First-principles data

| Crystal | Symmetry | Case | Theory | Remark | Result | measured |
|---|---|---|---|---|---|---|
| cubic HGaO2 | No. 205 | - | GGA-PBE | - | volume 8 Å³/atom | HGaO2 (Pnma): volume = 8.22 Å³/atom (293 K, diffraction) |
| Fe3Co3Ga2C | P4mm | +1% biaxial strain in the (001) plane, other dimensions held | GGA-PBE | - | DOS within ~0.2 eV of E_F 0.650 states/eV per atom; spin polarisation of the electronic states near the Fermi level -53.88 %; maximum local spin moment 2.505 μ_B | - |
| tetragonal intermetallic RuIrCuAl | No. 99 | - | GGA-PBEsol | - | lattice parameter along the a axis 2.859 Å; length of lattice vector c 6.359 Å; density ρ 12.26 g/cm3; mean nearest-neighbour distance 2.527 Å | - |
| hexagonal Rb5CuSe3 (rubidium copper selenide) | No. 189 | +2% biaxial strain in the (11-20) plane | PET-OMat-S (machine-learned potential) | without LO-TO splitting | highest Γ-point phonon frequency 161 1/cm | - |